* monoclinic hafnium oxide [No. 14], at p = 12 GPa: PBEsol average volume per atom 10.5 Å³ per atom; vs experiment: HfO2 (P21/c) at ambient pressure: volume = 11.53 Å³/atom (diffraction)
* Sr2Ca2Co3F14 [P-62m]: r2SCAN largest atomic spin magnetic moment 2.730 μ_B
* silica [No. 227], -1.2% [001] uniaxial strain: PBE+D3(BJ) (remark: doubtful) hole effective mass (harmonic mean over directions) 1.329 m0
* ordered Hf0.25Ti0.75Si [No. 6]: PBEsol average volume per atom 15.1 Å³ per atom
* LuIn2AlO6 [R3]: SevenNet-l3i5 (machine-learned potential) elastic stiffness c44 67.81 GPa, ν_VRH 0.307, aggregate compressional wave velocity VP 5.886 km/s, transverse sound velocity vt of the polycrystalline aggregate 3.107 km/s, ΘD (elastic) 451.5 K
* WSSe, atomically thin sheet, +0.8% equibiaxial in-plane strain: PBEsol (remark: without LO-TO splitting) maximum zone-center phonon frequency (no LO-TO splitting) 415 cm⁻¹
* ordered Sb2Se0.5Te2.5 [No. 1], biaxially strained by -0.5% in the (010) plane: SevenNet-0+D3(BJ) (machine-learned potential) strain energy 0.207 meV atom⁻¹, avg. in-plane stress (+ = tension) -0.221 GPa
* SrAl2ZrO6 [No. 155], at p = 12 GPa: WC electron band mass 1.39 m0
* Tl3CoF6 [No. 139]: r2SCAN largest atomic spin magnetic moment 3.210 μ_B
* ordered PbHf0.5Ti0.5O3 [No. 25]: PET-MAD-S 1.6 (machine-learned potential) average volume per atom 13.6 Å³ per atom
* Lu3Co6Ni2Ga [No. 194]: PBE average volume per atom 14.3 Å³ per atom
* ReTe2, sheet: PBEsol (remark: without LO-TO splitting) maximum zone-center phonon frequency (no LO-TO splitting) 229 cm⁻¹
* Zr2VRu3Si3 [No. 38], +4.5% [001] uniaxial strain, lateral dimensions fixed: PBEsol average DOS within approximately ±0.2 eV of the Fermi level 0.657 states/eV per atom, spin polarisation near the Fermi level 13.01 %, strain energy 30.45 meV atom⁻¹, uniaxial stress σ (positive in tension) 14.00 GPa
* Li2NbBiSe6 [No. 148], at p = 3 GPa: PBEsol volume strain εV -6.265 %
* Hf2Zr2S3Se5 [P3m1], +3% biaxial strain in the (0001) plane: LDA strain energy 18.95 meV atom⁻¹, avg. in-plane stress (+ = tension) 4.223 GPa
* ordered WSe1.5Te0.5 [No. 187], 9% unlike-species pairs, P3m1 ordering: PBE+D3(BJ) formation energy per atom -0.41 eV atom⁻¹
* Nb2TiVO8 [No. 35]: PBEsol average DOS within approximately ±0.4 eV of the Fermi level 0.437 states/eV per atom, spin polarisation near the Fermi level 53.12 %, largest atomic spin magnetic moment 1.459 μ_B
* graphite (C) [P63/mmc], +2% biaxial strain in the (0001) plane: LDA average volume per atom 8.9 Å³ per atom; vs experiment: unstrained C (P63/mmc): volume = 8.82 Å³/atom (diffraction)
* manganese orthotellurate [No. 148]: r2SCAN largest atomic spin magnetic moment 4.530 μ_B
* potassium calcium iodide [No. 127]: PBE average volume per atom 44.8 Å³ per atom
* WS2, sheet, +1% uniaxial strain along a shortest lattice vector: optB88-vdW computed lowest direct bandgap 1.764 eV
* ordered TlMg0.5Zn0.5H3 [No. 225], biaxially strained by +2.4% in the (110) plane: PBEsol theoretical density 6.785 g/cm3, avg. NN distance rNN 2.061 angstrom, d_min(Tl–first shell) 2.731 angstrom, longest Tl–neighbour distance in the first coordination sphere 2.831 angstrom, relative change in the (110) interplanar spacing -1.236 %
* VWN2 [No. 164]: PBEsol formation energy per atom -0.85 eV atom⁻¹
* ordered InTe0.5Se0.5 [No. 160]: revPBE+D3(BJ) lowest zone-centre optic mode frequency (negative when imaginary) 35.96 cm⁻¹